Computed values

crystal  symmetry  case  functional  remark  result  experiment
alpha-Ga2O3  R-3c  neutral Ga vacancy, 40-atom cell, Ga-rich  BLYP+D3  doubtful: it includes the strain energy of another functional's geometry  E<sub>form</sub> 8.93 eV  -
Ge<sub>3</sub>Si<sub>3</sub>N<sub>8</sub>  R3, No. 146  neutral Si vacancy, 28-atom cell  PBEsol  -  mean outward relaxation of the nearest neighbours around the defect 0.143 angstrom; maximum host-atom displacement 0.282 angstrom  -
HfZrN<sub>2</sub> (11-20) surface  P-6m2, No. 187  4.7 Å film  PBEsol  -  average DOS within approximately ±0.2 eV of the Fermi level 0.658 states/eV per atom  -
LiAgCl<sub>2</sub>  R-3m, No. 166  -  PBE  doubtful: it includes the strain energy of another functional's geometry  formation energy from the elements -1.11 eV per atom  -
Ni2Ge  Pnma  (010) surface, 3.8 Å film  LDA  doubtful: it includes the strain energy of another functional's geometry  surface energy per unit area 2.02 J m-2  -
In<sub>2</sub>ScGaAl<sub>4</sub>O<sub>12</sub>  P1, No. 1  -  PBE  doubtful  hole effective mass (harmonic mean over directions) 4.243 m0  -
HfZr<sub>2</sub>S<sub>2</sub>Se<sub>2</sub>Te<sub>2</sub>  C2, No. 5  substitutional Sb on the Zr site (site 1 of 2), 1 in 6  r2SCAN+D3(BJ)  -  substitution energy E<sub>sub</sub> 4.15 eV  -
VWGe<sub>2</sub>Si<sub>2</sub> (0 1 0) surface  Cmmm, No. 65  12.0 Å film  WC  -  average DOS within approximately ±0.2 eV of the Fermi level 0.530 states/eV per atom  -
Si<sub>3</sub>H  -  neutral H vacancy in a sheet, 32-atom cell  PBEsol  -  E<sub>vac</sub> − E<sub>VBM</sub> 4.62 eV  -
InGa<sub>2</sub>As<sub>3</sub> (0 1 0) surface  Imm2, No. 44  18.7 Å film  r²SCAN  -  E<sub>vac</sub> − E<sub>VBM</sub> 5.11 eV  -
M'-LuTaO4  P2/c  -  r²SCAN  -  cell volume per atom 12.0 Å³ per atom  volume 11.92 Å³/atom (diffraction)
3R-MoS<sub>2</sub>  -  freestanding sheet, 4 layers  r2SCAN+rVV10  doubtful  electron affinity 4.37 eV  MoS2 (P63/mmc): electron affinity 4 eV
bcc W  -  -  PBE  -  average DOS within approximately ±0.4 eV of the Fermi level 0.478 states/eV per atom; G<sub>H</sub> 148.5 GPa; aggregate Young's modulus Y (VRH) 383.2 GPa; C<sub>11</sub> 512.4 GPa; C<sub>12</sub> 200.1 GPa; C<sub>44</sub> 143.6 GPa  shear modulus 150 GPa (soft), Young's modulus 411 GPa (bcc), C11 501 GPa (bcc), C12 205 GPa (single crystal, 293 K), C44 160.83 GPa (cubic, single crystal, 297 K)
ScInN<sub>2</sub>  P3m1, No. 156  neutral Sc vacancy, under -2% of biaxial strain in the (0001) plane, 36-atom cell, from the pure elements  r²SCAN  doubtful: it includes the strain energy of another functional's geometry  E<sub>form</sub> 10.45 eV  -
SnGeO<sub>4</sub>  Pmn2<sub>1</sub>, No. 31  -  GW (G0W0@PBEsol)  -  theoretical E<sub>g</sub> 2.09 eV  -
W<sub>3</sub>Mo<sub>4</sub> (1 1 0) surface  C2/m, No. 12  8.6 Å film  PBEsol  -  workfunction 4.47 eV  -